Simulation summary

Within HSE06, Cd7Sn [Fm-3m] is found to have a volume of 23.1 Å³/atom.

La2NbAsO8 [I-4m2] ((100) in-plane biaxial strain of -1%) was studied in PBEsol, where its volume equals 15.3 Å³/atom.

Within r2SCAN, ScCuOTe [P4/nmm] is found to have a volume of 16.9 Å³/atom.

Within PBEsol, ordered Mg0.4Cd0.6S [Imm2] is found to have a volume of 23.8 Å³/atom.

Within r2SCAN, Sn4S7Se [R3m] is found to have a volume of 24.1 Å³/atom.

BeZn2HgTe4 [P-42m] was studied in HSE06, where its volume equals 28.6 Å³/atom.

VGeP [I4mm] was studied in PET-OMAD-S (machine-learned potential), where its volume equals 13.1 Å³/atom.

GaBrCl2 [P1] was studied in PET-OMAD-S+D3(BJ) (machine-learned potential), where its volume equals 23.3 Å³/atom.

RuRh2Pt [I-4m2] (+0.5% uniaxial strain along [001]) was studied in r²SCAN+rVV10, where its volume equals 14.0 Å³/atom.

Measurements on Sc2O3 (Ia-3) find a volume of 11.92 Å³/atom (diffraction). Sc2O3 [P-421c] was studied in PBEsol, where its volume equals 14.1 Å³/atom.

Within r²SCAN+D3(BJ), InAl2Ga3N6 [P1] is found to have a volume of 11.5 Å³/atom.

Within PBEsol, InBiO4 [Cmcm] is found to have a volume of 15.3 Å³/atom.

ZnInGaTe4 [I-4] was studied in PBEsol, where its volume equals 31.1 Å³/atom.

In3Al2GaSb6 [P31m] (-0.75% biaxial strain in the (0001) plane) was studied in r2SCAN, where its volume equals 31.8 Å³/atom.

Within PBEsol, CaV2O6 [C2/m] (remark: doubtful) is found to have a volume of 15.0 Å³/atom.

Hf2Si3C5 [Imm2] was studied in PBEsol, where its volume equals 11.1 Å³/atom.